compound & symmetry & functional & remark & formation energy from the elements [eV per atom] & experiment \\
\hline
lanthanum lutetium oxide (La$_3$LuO$_6$) & #156 & r²SCAN & doubtful: it includes the strain energy of another functional's geometry & -3.77 & - \\
LiLaGeP2 & Pmmm & PBE & - & -0.75 & - \\
B-α caesium tin iodide & - & PBE & doubtful: it includes the strain energy of another functional's geometry & -1.07 & - \\
Br1 Ge1 I2 Tl1 & #8 & MACE-MPA-0 (machine-learned potential) & - & -0.67 & - \\
AlNbO$_4$ (aluminum orthoniobate) & #65 & MACE-MPA-0 (machine-learned potential) & - & -2.86 & - \\
magnesium tin oxide (MgSn$_5$O$_6$) & #99 & vdW-DF-C09 & - & -1.67 & - \\
B2 Eu1 O6 Ti1 & #148 & PBE+U & - & -3.21 & - \\
Na$_2$ZnSiO$_4$ (sodium zinc orthosilicate) & #20 & PBE & doubtful: it includes the strain energy of another functional's geometry & -2.09 & - \\
molybdenum nitride (Mo$_8$N$_5$) & #115 & PBEsol & - & -0.43 & - \\
NbN (niobium(III) nitride) & #186 & SevenNet-0 (machine-learned potential) & - & -0.74 & NbN (phase not stated): formation enthalpy = -59 kcal/mol (298 K) \\
alpha-pentatantalum trisilicide & - & SCAN & doubtful: it includes the strain energy of another functional's geometry & -0.57 & formation enthalpy = -335 kJ/mol (298 K) \\
lanthanum yttrium aluminum oxide (LaYAl$_2$O$_6$) & #123 & PBE & - & -3.21 & - \\
cobalt nickel silicide (CoNi$_2$Si$_6$) & #63 & LDA & - & -0.55 & - \\
magnesium iron boride (Mg$_2$FeB$_6$) & #12 & MACE-MPA-0 (machine-learned potential) & - & -0.12 & - \\
B1 rubidium chloride & - & LAK & - & -2.30 & formation enthalpy = -430.5 kJ/mol (298 K, thermochemical table) \\
N1 Pb1 Sb1 Zr1 & #156 & PBE & - & -0.51 & - \\
L12 PtCu$_3$ & - & PBE & - & -0.13 & formation enthalpy = -43.2 kJ/mol \\
intermetallic CdPdAl$_2$ & #225 & PET-OMAD-S (machine-learned potential) & - & -0.21 & - \\
HfZrNbN3 & P3m1 & PBE+D3(BJ) & - & -1.60 & - \\
Pb6 S1 Se2 Te3 & #12 & rev-vdW-DF2 & doubtful: it includes the strain energy of another functional's geometry & -0.49 & - \\
tin lead sulfide (SnPbS$_2$) & #227 & PBEsol & - & -0.50 & - \\
ordered ZnS$_{0.5}$Te$_{0.5}$ & #156 & PBEsol & - & -0.53 & - \\
C1 Ge1 Pb2 & #8 & revTPSS & doubtful: it includes the strain energy of another functional's geometry & 0.98 & - \\
Al1 B6 N4 Sb3 & #8 & PET-MAD-S 1.6 (machine-learned potential) & - & -0.34 & - \\
zinc-blende molybdenum mononitride & - & r2SCAN+D3(BJ) & - & -0.14 & MoN (phase not stated): formation enthalpy = -17 kcal/mol \\
lithium silver iron oxide (Li$_4$AgFeO$_4$) & #41 & PBE+U & - & -1.72 & - \\
intermetallic NiCdSn$_8$ & #21 & revPBE & - & 0.04 & - \\
LaScAl2O6 & I-42m & MACE-MPA-0 (machine-learned potential) & - & -3.34 & - \\
ordered RuGe$_{0.25}$Si$_{0.75}$ & #146 & PET-OMat-S (machine-learned potential) & - & -0.51 & - \\
I1 K1 S3 & #160 & PBEsol & - & -0.05 & - \\
alpha-tungstia & #129 & PBEsol & doubtful: it includes the strain energy of another functional's geometry & -2.20 & WO3 (yellow, P21/c): formation enthalpy = -200.8 kcal/mol (298 K) \\
Mg3 P1 Sb1 & #156 & RPBE & doubtful: it includes the strain energy of another functional's geometry & -0.46 & - \\